Calculated properties

Crystal & Symmetry & Case & Functional & Remark & Result & measured \\
\hline
tetragonal MgHfN2 & I-42d, No. 122 & - & PBEsol & without LO-TO splitting & highest zone-center phonon 745 cm-1 & - \\
Pb2Sn2SeTe3 & R3m & +1% biaxial strain in the (0001) plane & r2SCAN+SOC & - & volume 32.9 Å³/atom & - \\
trigonal LiIrSe2 & P-3m1, No. 164 & - & PET-OMat-S (machine-learned potential) & without LO-TO splitting & highest zone-center phonon 292 cm-1 & - \\
tetragonal Ag2CdGeS4 & I-42m, No. 121 & - & PBEsol & - & calculated band gap 0.42 eV & Ag2CdGeS4 (Pna21): band gap 2.32 eV (UV/vis/NIR diffuse reflectance) \\
Ba3Mg2Cu2As4 & P-3m1 & - & TASK & - & hole mass (harmonic mean over directions) 0.196 m_e & - \\
rhombohedral Pt3O8 & R-3, No. 148 & - & r2SCAN-L & - & density of states within about 0.4 eV of the Fermi level 0.659 states/eV per atom & - \\
trigonal Na2HfAs2 & P-3m1, No. 164 & - & PET-OMat-S (machine-learned potential) & without LO-TO splitting & highest zone-center phonon 208 cm-1 & - \\
trigonal Sn2TiS3Se3 & P3m1, No. 156 & - & rVV10 & doubtful: the gap is so narrow that the bands may be inverted & electron effective mass 0.59 m_e & - \\